DFT results

Crystal & Symmetry & System & Theory & Result & observed \\
\hline
OsFeNi₆ & C2/m & - & DFT (PBE) & lattice parameter a 8.049 Å; lattice parameter b 3.554 Å; unit-cell parameter c 7.118 Å; density ρ 10.88 g cm⁻³; mean distance to the closest neighbouring atom 2.511 Å; angle β between the conventional lattice vectors a and c 116.3 deg & - \\
tetragonal SiS2 & I-42d & +0.8% biaxial strain in the (001) plane & DFT (PBE) & lattice parameter a 5.685 Å; unit-cell parameter c 8.650 Å; density ρ 2.191 g cm⁻³; mean distance to the closest neighbouring atom 2.153 Å; shortest bond length from S to its first coordination sphere 2.153 Å; first-shell S bond distance (max.) 2.153 Å & unstrained SiS2 (I-42d): a = 5.42, c = 8.718 Å (diffraction); unstrained SiS2 (Ibam): density = 2020 kg/m³ (298 K) \\
tetragonal perovskite BaTiO₃ & - & -1% (001) biaxial strain & DFT (PBEsol) & lattice parameter a 3.920 Å; unit-cell parameter c 4.091 Å; density ρ 6.161 g cm⁻³; mean distance to the closest neighbouring atom 2.076 Å; shortest bond length from Ti to its first coordination sphere 1.840 Å; first-shell Ti bond distance (max.) 2.251 Å & unstrained BaTiO3 (P4mm): density = 5800 kg/m³ (literature input to plate model); unstrained BaTiO3 (tetragonal, P4mm): a = 3.98, c = 4.03 Å \\
Ni₂AuGe & Fm3̄m & P = 3 GPa & DFT (PBEsol) & lattice parameter a 5.884 Å; density ρ 12.62 g cm⁻³; mean distance to the closest neighbouring atom 2.548 Å; mean distance d_avg of the 8 nearest atoms from the Au site 2.548 Å & - \\
ScGe₂SbTe₅ & P3m1 & +0.8% [11̄00] uniaxial strain & rev-vdW-DF2 & lattice parameter a 4.237 Å; unit-cell parameter c 17.02 Å; density ρ 5.989 g cm⁻³; mean distance to the closest neighbouring atom 2.929 Å; shortest bond length from Sb to its first coordination sphere 2.972 Å; first-shell Sb bond distance (max.) 3.266 Å & - \\
HfSnS₄ & P3̄m1 & -1.2% (0001) biaxial strain & PBE+D3(BJ) & lattice parameter a 3.593 Å; unit-cell parameter c 11.67 Å; density ρ 5.417 g cm⁻³; mean distance to the closest neighbouring atom 2.550 Å; shortest bond length from Sn to its first coordination sphere 2.562 Å; first-shell Sn bond distance (max.) 2.562 Å & - \\
PbSnSTe & Pmm2 & -1.5% (001) biaxial strain & r2SCAN meta-GGA & lattice parameter a 4.247 Å; lattice parameter b 6.115 Å; unit-cell parameter c 4.749 Å; density ρ 6.538 g cm⁻³; mean distance to the closest neighbouring atom 2.897 Å; shortest bond length from Pb to its first coordination sphere 3.074 Å & - \\
FeVS₂Se₂ & P6̄m2 & - & PBE+D3(BJ) & lattice parameter a 3.216 Å; unit-cell parameter c 11.61 Å; density ρ 5.250 g cm⁻³; mean distance to the closest neighbouring atom 2.367 Å & - \\
MgZn₄O₅ & Imm2 & -1.2% [010] uniaxial strain & r2SCAN meta-GGA & lattice parameter a 3.226 Å; lattice parameter b 15.93 Å; unit-cell parameter c 4.596 Å; density ρ 5.144 g cm⁻³; mean distance to the closest neighbouring atom 1.967 Å; shortest bond length from O to its first coordination sphere 1.956 Å & - \\
beta-Zr₂N₂S & - & - & DFT (PBEsol) & lattice parameter a 3.596 Å; unit-cell parameter c 12.72 Å; density ρ 5.656 g cm⁻³; mean distance to the closest neighbouring atom 2.257 Å & a = 3.602, c = 12.817 Å (powder, diffraction) \\
Sr₃CdFe₂O₆ & C2/m & +1.6% (100) biaxial strain & DFT (PBE) & lattice parameter a 8.904 Å; lattice parameter b 5.884 Å; unit-cell parameter c 6.870 Å; density ρ 5.444 g cm⁻³; mean distance to the closest neighbouring atom 2.144 Å; shortest bond length from Sr to its first coordination sphere 2.658 Å & - \\
EuSrAl₂O₅ & P4/mmm & - & PBE+U & lattice parameter a 3.781 Å; unit-cell parameter c 7.708 Å & - \\
Hg-1223 (HgBa₂Ca₂Cu₃O₈) & - & - & DFT (PBE) & lattice parameter a 3.902 Å; unit-cell parameter c 16.28 Å; density ρ 5.854 g cm⁻³; mean distance to the closest neighbouring atom 2.133 Å; shortest bond length from Hg to its first coordination sphere 2.011 Å; first-shell Hg bond distance (max.) 2.011 Å & a = 3.85, c = 15.78 Å (Hg-1223) \\
Al2O3 & R-3 & -3% biaxial strain in the (0001) plane & DFT (PBE) & lattice parameter a 4.704 Å; unit-cell parameter c 13.74 Å; density ρ 3.858 g cm⁻³; mean distance to the closest neighbouring atom 1.832 Å; shortest bond length from O to its first coordination sphere 1.813 Å; first-shell O bond distance (max.) 1.996 Å & unstrained Al2O3 (α, R-3c): density = 3.95 g/cm³ (298 K) \\
BaIn₂ & P4/nmm & -4.5% [110] uniaxial strain & DFT (PBEsol) & lattice parameter a 4.825 Å; unit-cell parameter c 8.331 Å; density ρ 6.289 g cm⁻³; mean distance to the closest neighbouring atom 3.176 Å; shortest bond length from In to its first coordination sphere 3.041 Å; first-shell In bond distance (max.) 3.041 Å & - \\
Sn5Ge3O8 & Cm & - & rVV10 & lattice parameter a 5.382 Å; lattice parameter b 5.381 Å; unit-cell parameter c 19.13 Å; density ρ 5.632 g cm⁻³; mean distance to the closest neighbouring atom 2.177 Å; angle β between the conventional lattice vectors a and c 90.01 deg & - \\